DFT results

At the r2SCAN+rVV10 level, RbSb (space group P21/c) shows a ρ of 4.16 g/cm³, a decomposition energy (negative if stable) of -43 meV per atom and a cohesive energy (E_coh) of 2.38 eV per atom. When RbSb (phase not stated) is measured, the density is 4.08 g/cm³ (X-ray).

At the r2SCAN+rVV10 level, a neutral S vacancy in CdAlSbS (space group R3m) shows a vacancy-induced change in total magnetic moment of 0.00 μB.

According to r2SCAN, Sr3Rh4Ga4 (space group I-43m, no. 217) has a formation energy from the elements of -0.70 eV per atom.

At the PBEsol level, the (102) surface plane of BeGa2S4 (space group I-4, no. 82) shows a surface energy per unit area of 0.70 J m⁻².

At the r2SCAN+rVV10 level, the (301) surface plane of SbAs3Te6 (space group P21/m, no. 11) shows a surface energy per unit area of 0.22 J m⁻².

According to r2SCAN, LuAlB4 (space group Cmmm) has a net magnetic moment μ of 0.00 μB/atom.

According to HSE06, NaMgAs (space group P4/nmm) has a theoretical lowest direct bandgap of 1.80 eV and a theoretical E_g (with SOC) of 1.71 eV.

At the r2SCAN level, La7Ni3 (space group P63mc) shows a ρ of 6.68 g/cm³, a decomposition energy (negative if stable) of -7 meV per atom, a cohesive energy (E_coh) of 4.34 eV per atom and a density of states at the Fermi level of 0.95 per eV per atom.

At the r2SCAN+rVV10 level, CuGa2AsTe2 (space group I-4m2, no. 119) shows a ρ of 5.82 g/cm³, a decomposition energy (negative if stable) of 17 meV per atom and a cohesive energy (E_coh) of 3.39 eV per atom.

According to r2SCAN+rVV10, La2ZnO4 (space group Cmce, no. 64) has a formation energy from the elements of -3.10 eV per atom.

According to r2SCAN, Th3Tl5 (space group Cmcm) has a ρ of 12.52 g/cm³, a decomposition energy (negative if stable) of -8 meV per atom, a cohesive energy (E_coh) of 3.78 eV per atom and a density of states at the Fermi level of 0.53 per eV per atom.

According to r2SCAN, the (011) surface of FeZn2 (space group Cmcm) (remark: perhaps lowered by a distortion) has a surface energy per unit area of 1.39 J m⁻².

According to r2SCANh, NiWO4 (space group P2/c, no. 13) has a maximum atomic magnetic moment μ_max of 1.70 μB, a saturation magnetisation μ_0M_s of 0.00 T and a min(E_non-FM) − E_FM of -10 meV per magnetic atom. Experimentally, it has an ordered moment of 2.25 μB (single crystal, for Ni, single-crystal neutron diffraction).

At the r2SCAN level, the (10-10) surface plane of C14 YMg2 (space group P63/mmc, no. 194) shows a surface energy per unit area of 0.97 J m⁻².

According to r2SCAN+rVV10, BaZn2O3 (space group Immm, no. 71) has a net magnetic moment μ of 0.00 μB/atom.

According to r2SCAN+U, the (100) surface plane of BaV4O9 (space group P2/c, no. 13) (remark: may be polar) has a surface energy per unit area of 0.88 J m⁻².

According to r2SCAN+rVV10, the (01-2) surface of Ag4SnSe5 (space group P-1) has a work function of 5.49 eV.

At the r2SCAN+rVV10 level, BaTe2F10 (space group C2/c) shows a ρ of 5.05 g/cm³, a decomposition energy (negative if stable) of -37 meV per atom and a cohesive energy (E_coh) of 4.02 eV per atom.

At the DD-RSH-CAM with spin-orbit coupling level, SrCa(O2)2 (space group C2) shows a theoretical band gap E_g of 7.52 eV.

According to r2SCAN+rVV10, ordered Mg0.75Zn0.25Te (space group P-43m, no. 215) has a cell volume per atom of 32.0 A^3/atom.

According to r2SCAN+rVV10, RbTlZrSe3 (space group P21/m) has an E_exf per unit area of 25.5 meV Å⁻² and an exfoliation energy excluding the vdW contribution of 9.6 meV Å⁻².

According to r2SCAN, chalcopyrite MgGeP2 has a r2SCAN-calculated ε_inf of 8.39.

According to rev-vdW-DF2, BiInSe3 (space group P-3m1) (no spin) has a theoretical band gap E_g of 0.42 eV. Measurements on BiInSe3 (alloy, R-3m) find a band gap of 0.85 eV (film, optical).

According to r2SCAN, CaFe2O4-type MgAl2O4 has an elastic shear modulus of 133 GPa and a tensile modulus of 331 GPa. Measurements on MgAl2O4 (Fd-3m) find a shear modulus of 107.8 GPa (293 K, resonant sphere technique). Measurements on MgAl2O4 (spinel, Fd-3m) find a Young's modulus of 272 GPa (293 K).

According to r2SCANh, SrPtTeO6 (space group P312, no. 149) has a net magnetic moment μ of 0.00 μB/atom.

According to r2SCAN, YCo2B2 (space group I4/mmm, no. 139) (elements: metals) has a minimum site-exchange energy of two unlike atoms of 3.56 eV.

At the r2SCAN level, Y3NTe3 (space group P21/c, no. 14) shows a ρ of 5.51 g/cm³, a decomposition energy (negative if stable) of 3 meV per atom and a cohesive energy (E_coh) of 5.20 eV per atom.

At the r2SCAN level, the (110) surface plane of ordered Mg0.5Hg0.5Se (space group I-42d, no. 122) shows a surface energy per unit area of 0.35 J m⁻².

According to r2SCAN+D4, B16PoSe15 (space group Cm, no. 8) has a net magnetic moment μ of 0.00 μB/atom.

At the r2SCAN level, PrNiGe (space group I41md, no. 109) (remark: 4f moments left out) shows a net magnetic moment μ of 0.00 μB/atom.

At the r2SCAN level, CuAu5Si (space group P4/mmm, no. 123) shows a net magnetic moment μ of 0.00 μB/atom.

According to r2SCANh, Sr16AlRh7Ta8O48 (space group I4/m, no. 87) has a cell volume per atom of 12.3 A^3/atom.